First-principles data

We ran WC on hexagonal Li3P (P63/mmc) and found that its elastic constant C33 is 101.6 GPa and its elastic constant C44 is 25.21 GPa.
We ran optB88-vdW on rhombohedral S2W and found that its elastic constant C33 is 47.22 GPa and its elastic constant C44 is 14.00 GPa.
When wurtzite AsGa (P63mc, no. 186) is calculated with GGA-PBE, the elastic constant C33 is 137.2 GPa, the elastic constant C44 is 31.90 GPa, the Poisson's ratio (Hill average) is 0.240, the Vickers hardness (empirical estimate) is 5.883 GPa, the longitudinal speed of sound in a polycrystal is 4.768 km/s and the transverse speed of sound in a polycrystal is 2.789 km/s. In experiments on AsGa (F-43m), the Poisson's ratio is 0.244 (isotropic average of measured elastic constants), the Knoop hardness is 7.35 GPa (Knoop microindentation), the longitudinal speed of sound is 5.24 km/s and the transverse speed of sound is 3.35 km/s (300 K).
We ran GGA-PBEsol on trigonal Ga2InP3 (P3m1, no. 156) and found that its elastic constant C33 is 158.1 GPa, its elastic constant C44 is 38.51 GPa, its Poisson's ratio (Hill average) is 0.261, its Vickers hardness (empirical estimate) is 6.577 GPa, its longitudinal speed of sound in a polycrystal is 5.526 km/s and its transverse speed of sound in a polycrystal is 3.144 km/s.
We ran GGA-PBEsol on NbSiP (P4/nmm) (on the lattice of NbSiAs) and found that its elastic constant C33 is 312.1 GPa, its elastic constant C44 is 37.73 GPa, its Poisson's ratio (Hill average) is 0.267, its longitudinal speed of sound in a polycrystal is 6.641 km/s, its transverse speed of sound in a polycrystal is 3.742 km/s and its elastic Debye temperature is 493.4 K.
We ran optB88-vdW on tetragonal O3W (P4/nmm, no. 129) and found that its elastic constant C33 is 197.4 GPa and its elastic constant C44 is 58.99 GPa.
When rhombohedral GaIn2O6Y (R3, no. 146) (using the BiIn2GaO6 cell parameters) is calculated with GGA-PBE, the elastic constant C33 is 178.5 GPa and the elastic constant C44 is 48.29 GPa.
We ran vdW-DF on tetragonal ordered Ge0.75Sn0.25 (P-4m2, no. 115) and found that its elastic constant C33 is 73.59 GPa, its elastic constant C44 is 36.27 GPa, its Poisson's ratio (Hill average) is 0.217, its Vickers hardness (empirical estimate) is 4.443 GPa, its longitudinal speed of sound in a polycrystal is 4.124 km/s and its transverse speed of sound in a polycrystal is 2.478 km/s.
When tetragonal Al2Fe (I4/mmm, no. 139) (using the RuAl2 cell parameters) is calculated with GGA-PBEsol, the elastic constant C33 is 175.3 GPa, the elastic constant C44 is 127.2 GPa, the Poisson's ratio (Hill average) is 0.190, the longitudinal speed of sound in a polycrystal is 6.915 km/s, the transverse speed of sound in a polycrystal is 4.279 km/s and the elastic Debye temperature is 587.3 K.
We ran r2SCAN+D3(BJ)-ATM on hexagonal SSeW (P-6m2, no. 187) and found that its elastic constant C33 is 44.41 GPa, its elastic constant C44 is 14.53 GPa and its Poisson's ratio (Hill average) is 0.208.
When rhombohedral Hf3N8Si3 (R3, no. 146) is calculated with GGA-PBE, the elastic constant C33 is 387.1 GPa, the elastic constant C44 is 70.10 GPa, the Poisson's ratio (Hill average) is 0.333, the longitudinal speed of sound in a polycrystal is 5.641 km/s, the transverse speed of sound in a polycrystal is 2.823 km/s and the elastic Debye temperature is 413.5 K.
We ran GGA-PBE on Be3CaO4 (I-42m) and found that its elastic constant C33 is 132.5 GPa, its elastic constant C44 is 84.51 GPa, its Poisson's ratio (Hill average) is 0.328, its longitudinal speed of sound in a polycrystal is 8.519 km/s, its transverse speed of sound in a polycrystal is 4.310 km/s and its elastic Debye temperature is 693.3 K.
When trigonal LiS6Ti3 (P-3m1, no. 164) is calculated with GFN1-xTB (tight binding) (remark: doubtful: it relaxed to a cell whose proportions differ from the given one's by over 8%), the elastic constant C33 is 83.15 GPa, the elastic constant C44 is 4.86 GPa and the Poisson's ratio (Hill average) is 0.328.
We ran GGA-PBE on trigonal C6GeSi5 (P3m1, no. 156) and found that its elastic constant C33 is 510.8 GPa and its elastic constant C44 is 152.7 GPa.
We ran GFN1-xTB (tight binding) on trigonal ordered Sn0.25Si0.75C (P3m1, no. 156) and found that its elastic constant C33 is 416.4 GPa and its elastic constant C44 is 87.95 GPa.
When tetragonal CaHfO2S (P4/mmm, no. 123) (at 3 GPa) is calculated with LDA, the elastic constant C33 is 259.5 GPa and the elastic constant C44 is 37.24 GPa.
When KSbO3 (R-3) is calculated with GGA-PBEsol, the elastic constant C33 is 88.01 GPa, the elastic constant C44 is 23.66 GPa, the Poisson's ratio (Hill average) is 0.295, the longitudinal speed of sound in a polycrystal is 5.117 km/s, the transverse speed of sound in a polycrystal is 2.760 km/s and the elastic Debye temperature is 368.1 K.
When wurtzite InP (P63mc) is calculated with GGA-PBEsol, the elastic constant C33 is 130.7 GPa, the elastic constant C44 is 26.44 GPa, the Poisson's ratio (Hill average) is 0.293, the Vickers hardness (empirical estimate) is 4.822 GPa, the longitudinal speed of sound in a polycrystal is 4.785 km/s and the transverse speed of sound in a polycrystal is 2.588 km/s. In experiments on InP (F-43m), the Poisson's ratio is 0.292 (isotropic average of measured elastic constants) and the Knoop hardness is 5.4 GPa. In experiments on InP (zincblende, F-43m), the longitudinal speed of sound is 5.13 km/s (300 K) and the transverse speed of sound is 3.103 km/s (300 K, one of two shear modes).
When trigonal Al2GaP3 (P3m1, no. 156) is calculated with GGA-PBEsol, the elastic constant C33 is 169.1 GPa and the elastic constant C44 is 42.25 GPa.
When Sn3Si2C (I-4m2) is calculated with GGA-PBE, the elastic constant C33 is 108.1 GPa, the elastic constant C44 is 50.84 GPa, the Poisson's ratio (Hill average) is 0.239, the Vickers hardness (empirical estimate) is 6.288 GPa, the longitudinal speed of sound in a polycrystal is 4.989 km/s and the transverse speed of sound in a polycrystal is 2.921 km/s.
When trigonal ordered Al0.5Ga0.5N (P3m1, no. 156) is calculated with LDA, the elastic constant C33 is 401.9 GPa, the elastic constant C44 is 100.9 GPa, the Poisson's ratio (Hill average) is 0.262, the Vickers hardness (empirical estimate) is 17.69 GPa, the longitudinal speed of sound in a polycrystal is 8.664 km/s and the transverse speed of sound in a polycrystal is 4.919 km/s.
When GaN is calculated with GGA-PBE, the elastic constant C33 is 354.1 GPa, the elastic constant C44 is 89.28 GPa, the Poisson's ratio (Hill average) is 0.246, the Vickers hardness (empirical estimate) is 15.77 GPa, the longitudinal speed of sound in a polycrystal is 7.242 km/s and the transverse speed of sound in a polycrystal is 4.204 km/s. Experiment gives it a C33 of 399 GPa (wurtzite), a C44 of 105 GPa (wurtzite, single crystal, bulk), a Poisson's ratio of 0.183 (298 K), a Vickers hardness of 12 GPa (wurtzite, single crystal, 2 N load, average, as-grown, Vickers indentation), a longitudinal speed of sound of 8 km/s (wurtzite) and a transverse speed of sound of 4.44 km/s (from the single-crystal elastic constants).
When Cu2HgCl4 (I-42m) is calculated with r²SCAN, the elastic constant C33 is 23.72 GPa, the elastic constant C44 is 0.90 GPa and the Poisson's ratio (Hill average) is 0.432.
We ran GGA-PBEsol on tetragonal As2P2Zn4Zr (P4/mmm, no. 123) and found that its elastic constant C33 is 174.0 GPa and its elastic constant C44 is 24.98 GPa.
We ran PBE+D3(BJ) on trigonal AsIMgZn (P3m1, no. 156) and found that its elastic constant C33 is 33.55 GPa, its elastic constant C44 is 3.22 GPa and its Poisson's ratio (Hill average) is 0.323.
We ran GGA-PBEsol on tetragonal AlGa2P3 (I-4m2, no. 119) and found that its elastic constant C33 is 131.8 GPa, its elastic constant C44 is 63.97 GPa, its Poisson's ratio (Hill average) is 0.254, its Vickers hardness (empirical estimate) is 7.617 GPa, its longitudinal speed of sound in a polycrystal is 6.564 km/s and its transverse speed of sound in a polycrystal is 3.771 km/s.
We ran r²SCAN on InGaAlP3 (P3m1) and found that its elastic constant C33 is 163.6 GPa, its elastic constant C44 is 39.47 GPa, its Poisson's ratio (Hill average) is 0.266, its Vickers hardness (empirical estimate) is 6.826 GPa, its longitudinal speed of sound in a polycrystal is 6.113 km/s and its transverse speed of sound in a polycrystal is 3.451 km/s.
We ran GGA-PBE on trigonal ordered Cd0.5Zn0.5S (P3m1, no. 156) and found that its elastic constant C33 is 110.3 GPa, its elastic constant C44 is 19.22 GPa, its Poisson's ratio (Hill average) is 0.333, its longitudinal speed of sound in a polycrystal is 4.519 km/s, its transverse speed of sound in a polycrystal is 2.262 km/s and its elastic Debye temperature is 264.8 K.
When tetragonal CCoMgNi2 (P4/mmm, no. 123) is calculated with GGA-PBEsol, the elastic constant C33 is 435.0 GPa and the elastic constant C44 is 82.33 GPa.
We ran revPBE+D3(BJ) on hexagonal GaP and found that its elastic constant C33 is 190.7 GPa and its elastic constant C44 is 39.58 GPa.
We ran r²SCAN on trigonal Se (remark: doubtful: it relaxed to a cell whose proportions differ from the given one's by over 8%) and found that its elastic constant C33 is 80.80 GPa, its elastic constant C44 is 14.27 GPa, its Poisson's ratio (Hill average) is 0.270, its longitudinal speed of sound in a polycrystal is 2.336 km/s, its transverse speed of sound in a polycrystal is 1.311 km/s and its elastic Debye temperature is 141.3 K. In the lab, Se (P3221) shows a C33 of 76.1 GPa (trigonal, single crystal, 298 K), a C44 of 18.3 GPa (single crystal), a Poisson's ratio of 0.27 (from measured elastic constants, ultrasonic), a longitudinal speed of sound of 3350 m/s, or 3.35 km/s (293 K) and a Debye temperature of 152 K. In the lab, Se (amorphous) shows a transverse speed of sound of 0.96 km/s (290 K).
When Zn2SeTe (R3m) is calculated with LDA, the elastic constant C33 is 105.0 GPa, the elastic constant C44 is 21.31 GPa, the Poisson's ratio (Hill average) is 0.324, the longitudinal speed of sound in a polycrystal is 4.085 km/s, the transverse speed of sound in a polycrystal is 2.083 km/s and the elastic Debye temperature is 237.7 K.